Computed values

CeTe in Fm-3m, +1.5% biaxial strain in the (001) plane | DFT (r2SCAN) | density of states within about 0.2 eV of the Fermi energy 1.599 states/eV per atom | average electron speed at the Fermi level 2.373 10⁵ m/s | spin polarization near E$_{F}$ 65.67 % | largest atomic spin magnetic moment 1.087 μB [expt.: unstrained CeTe (Fm-3m): ordered moment = 0.3 μB (for Ce)]